{"compound": "Si5CGe4", "space_group": "R3m", "system": "+2% biaxial strain in the (0001) plane", "method": "r²SCAN+SOC", "mean density of states in a window of roughly ±0.2 eV centred on E_F [states/eV per atom]": 0.059}
{"compound": "NiAs-type CrSb", "space_group": "P6_3/mmc", "system": "spin-unpolarized", "method": "PW91", "mean density of states in a window of roughly ±0.2 eV centred on E_F [states/eV per atom]": 1.117}
{"compound": "NiAs-type MoN", "space_group": "P63/mmc", "method": "DFT-PBE", "mean density of states in a window of roughly ±0.2 eV centred on E_F [states/eV per atom]": 0.490, "Fermi-surface average of v_F [10⁵ m/s]": 6.791}
{"compound": "fluorite-type CoSi2", "system": "-3% uniaxial deformation along [110]", "method": "DFT-r2SCAN", "mean density of states in a window of roughly ±0.2 eV centred on E_F [states/eV per atom]": 0.316, "Fermi-surface average of v_F [10⁵ m/s]": 7.842}
{"compound": "molybdenum rhenium selenide (MoReSe4)", "space_group": "P-6m2", "method": "DFT (LDA)", "mean density of states in a window of roughly ±0.2 eV centred on E_F [states/eV per atom]": 0.570, "maximum local spin moment [μ_B]": 0.000}
{"compound": "TiVMn", "space_group": "Imma", "system": "on the lattice of ZrVMn", "method": "DFT-PBE", "mean density of states in a window of roughly ±0.2 eV centred on E_F [states/eV per atom]": 0.672}
{"compound": "β-FeB", "space_group": "Pnma", "system": "spins alternating (010) planes", "method": "PW91", "mean density of states in a window of roughly ±0.2 eV centred on E_F [states/eV per atom]": 0.844, "maximum local spin moment [μ_B]": 1.062, "experiment": "FeB (Pnma): ordered moment 1.1 μB (for Fe, 4 K, magnetisation)"}
{"compound": "CoRhNiAl3", "space_group": "P4mm", "method": "DFT-r2SCAN", "mean density of states in a window of roughly ±0.2 eV centred on E_F [states/eV per atom]": 0.298, "spin polarization near E_F [%]": 23.27, "maximum local spin moment [μ_B]": 0.779}
{"compound": "CCr2", "space_group": "P-3m1", "method": "DFT-PBEsol", "mean density of states in a window of roughly ±0.2 eV centred on E_F [states/eV per atom]": 0.724, "Fermi-surface average of v_F [10⁵ m/s]": 3.787}
{"compound": "vanadium chromium silicide (VCr3Si4)", "space_group": "R3", "method": "DFT-PBEsol", "mean density of states in a window of roughly ±0.2 eV centred on E_F [states/eV per atom]": 0.909}
{"compound": "Mn3Ni3BiP2", "space_group": "P-6", "method": "DFT-PBE", "mean density of states in a window of roughly ±0.2 eV centred on E_F [states/eV per atom]": 0.725, "spin polarization near E_F [%]": -10.46, "maximum local spin moment [μ_B]": 2.781}
{"compound": "hafnium zirconium titanium nitride (HfZr2TiN4)", "space_group": "Pmm2", "system": "-1.5% uniaxial deformation along [100]", "method": "DFT-PBE", "mean density of states in a window of roughly ±0.2 eV centred on E_F [states/eV per atom]": 0.371, "E_strain [meV atom⁻¹]": 2.798, "σ (uniaxial, tension positive) [GPa]": -5.232}
{"compound": "A15 Nb3Pt", "space_group": "Pm-3n", "system": "+2% biaxial strain parallel to (001), zero out-of-plane strain", "method": "DFT-r2SCAN", "mean density of states in a window of roughly ±0.2 eV centred on E_F [states/eV per atom]": 1.234, "E_strain [meV atom⁻¹]": 20.50, "average of the two in-plane principal stresses (tension taken as positive) [GPa]": 9.480}
{"compound": "tungsten molybdenum silicide (WMoSi4)", "space_group": "C2/m", "system": "biaxial ε_∥ = -2%, (001) plane", "method": "DFT-PBE", "mean density of states in a window of roughly ±0.2 eV centred on E_F [states/eV per atom]": 0.088}
{"compound": "rock-salt BP", "method": "r²SCAN+rVV10", "mean density of states in a window of roughly ±0.2 eV centred on E_F [states/eV per atom]": 0.351, "Fermi-surface average of v_F [10⁵ m/s]": 11.80}
{"compound": "Au3CuSn4", "space_group": "P2/m", "method": "PBEsol+D3(BJ)", "mean density of states in a window of roughly ±0.2 eV centred on E_F [states/eV per atom]": 0.337}
{"compound": "Pd2GeSi", "space_group": "P2_1/m", "system": "+1.5% [001]/[100] shear strain", "method": "DFT-PBEsol", "mean density of states in a window of roughly ±0.2 eV centred on E_F [states/eV per atom]": 0.287, "E_strain [meV atom⁻¹]": 0.998, "τ [GPa]": 1.418}
{"compound": "Hg3Te2S", "space_group": "P-3m1", "system": "cell parameters taken from In3Te2S", "method": "DFT-r2SCAN", "remark": "doubtful", "mean density of states in a window of roughly ±0.2 eV centred on E_F [states/eV per atom]": 0.490}
{"compound": "TiPdSi2", "space_group": "P21/m", "system": "+1.2% biaxial strain in the (100) plane", "method": "PBEsol+SOC", "mean density of states in a window of roughly ±0.2 eV centred on E_F [states/eV per atom]": 0.338}
{"compound": "Cu2SnP2Cl2", "space_group": "Fmm2", "method": "WC", "mean density of states in a window of roughly ±0.2 eV centred on E_F [states/eV per atom]": 0.330}
{"compound": "tin ruthenium arsenide (SnRuAs2)", "space_group": "R3m", "system": "under 1 GPa", "method": "TPSS", "mean density of states in a window of roughly ±0.2 eV centred on E_F [states/eV per atom]": 0.605, "Fermi-surface average of v_F [10⁵ m/s]": 4.702}
{"compound": "tantalum tungsten nitride (TaWN2)", "space_group": "P3m1", "method": "optB88-vdW", "mean density of states in a window of roughly ±0.2 eV centred on E_F [states/eV per atom]": 0.634}
{"compound": "zirconium platinum silicide (ZrPtSi2)", "space_group": "Pmn2_1", "system": "biaxial ε_∥ = -1.2%, (010) plane", "method": "DFT-PBE", "mean density of states in a window of roughly ±0.2 eV centred on E_F [states/eV per atom]": 0.259, "E_strain [meV atom⁻¹]": 3.334, "average of the two in-plane principal stresses (tension taken as positive) [GPa]": -2.861}
{"compound": "SrGaSO2", "space_group": "P4/mmm", "method": "DFT-r2SCAN", "mean density of states in a window of roughly ±0.2 eV centred on E_F [states/eV per atom]": 0.935}
{"compound": "IrCoNi2Si4", "space_group": "Pm", "method": "DFT-r2SCAN", "mean density of states in a window of roughly ±0.2 eV centred on E_F [states/eV per atom]": 0.332}
{"compound": "intermetallic NiCuSn2", "space_group": "P-3m1", "system": "cell parameters taken from AuCuSn2", "method": "DFT-PBEsol", "mean density of states in a window of roughly ±0.2 eV centred on E_F [states/eV per atom]": 0.527, "Fermi-surface average of v_F [10⁵ m/s]": 7.057}
{"compound": "WCrSi4", "space_group": "Cmmm", "system": "-0.8% biaxial strain in the (001) plane", "method": "WC", "mean density of states in a window of roughly ±0.2 eV centred on E_F [states/eV per atom]": 0.105}
{"compound": "platinum nickel germanide (PtNiGe2)", "space_group": "Pmn2_1", "method": "LDA+SOC", "mean density of states in a window of roughly ±0.2 eV centred on E_F [states/eV per atom]": 0.351}
{"compound": "MoVN2", "space_group": "P4/mmm", "method": "DFT (LDA)", "mean density of states in a window of roughly ±0.2 eV centred on E_F [states/eV per atom]": 0.804, "Fermi-surface average of v_F [10⁵ m/s]": 3.982}
{"compound": "beryllium manganese scandium silicide (Be2MnScSi2)", "space_group": "P-3m1", "system": "under 4 GPa", "method": "DFT (LDA)", "mean density of states in a window of roughly ±0.2 eV centred on E_F [states/eV per atom]": 0.421}
{"compound": "lead vanadium germanide (PbVGe2)", "space_group": "P4/mmm", "method": "optB86b-vdW", "mean density of states in a window of roughly ±0.2 eV centred on E_F [states/eV per atom]": 0.547, "Fermi-surface average of v_F [10⁵ m/s]": 4.300, "spin polarization near E_F [%]": 3.50, "maximum local spin moment [μ_B]": 1.549}
{"compound": "IrNi3Ge2Si2", "space_group": "Pm", "system": "biaxial ε_∥ = +2%, (001) plane", "method": "DFT-PBEsol", "mean density of states in a window of roughly ±0.2 eV centred on E_F [states/eV per atom]": 0.305, "E_strain [meV atom⁻¹]": 8.330, "average of the two in-plane principal stresses (tension taken as positive) [GPa]": 5.014}